Computed values

Q: What does MACE-MPA-0 (machine-learned potential) give for Cs2KMoI6 (Fm-3m)?
A: The formation energy per atom is -1.13 eV per atom.

Task: estimate the DFT-LDA result for MgHfNi4 (F-43m).
Answer: V/N 12.4 Å³ per atom

Task: estimate the r2SCAN meta-GGA result for Cd3Mg3S2Se4 (P3m1).
Answer: mass per unit volume 4.148 g cm⁻³, mean nearest-neighbour (NN) spacing 2.547 Å, cell parameter a 4.218 Å, cell length c 20.53 Å and average Mg-site bond length (4 nearest neighbors) 2.549 Å

Q: What does DFT (PBEsol) give for Zr2Se (P6_3/mmc) ((11-20) in-plane biaxial strain of +1.5%)?
A: The V/N is 21.5 Å³ per atom.
When unstrained Zr2Se (Pnnm) is measured, the volume is 19.98 Å³/atom (diffraction).

Task: estimate the DFT (PBEsol) result for KRhTe2 (P-3m1).
Answer: electron band mass 0.24 m_e

Q: What does rSCAN give for CaMgSeS (Amm2) (uniaxial strain ε = -2.4% along [010])?
A: The V/N is 23.5 Å³ per atom.

Q: What does HISS give for Sr2HfAlO6 (Fm-3m)?
A: The calculated E_g is 0.00 eV.

Task: estimate the DFT (PBEsol) result for MgHgZnSe3 (P3m1) ((11-20) in-plane biaxial strain of -1%).
Answer: frequency of the lowest Γ-point optical mode (negative values denote imaginary frequencies) 25.80 cm-1

Task: estimate the r2SCAN meta-GGA result for MgCdHg2S4 (P3m1).
Answer: V/N 25.0 Å³ per atom

Task: estimate the PET-MAD-S 1.6 (machine-learned potential) result for FeAsSe (P21/c).
Answer: V/N 15.7 Å³ per atom

Task: estimate the DFT (PBEsol) result for Zr3Zn (Pm-3m).
Answer: formation energy per atom -0.16 eV per atom

Task: estimate the LAK result for TiV2Ru (F-43m).
Answer: calculated E_g 0.00 eV